At the DFT-r2SCAN level, Mg2SSe (Cm) shows a volume of 24.3 Å³/atom.

According to PET-OMAD-S (machine-learned potential), wurtzite GaAs (P6_3mc) (under biaxial strain of -1.5% in the (0001) plane) has a volume of 22.2 Å³/atom. Measurements on unstrained GaAs (F-43m) find a volume of 22.59 Å³/atom (diffraction).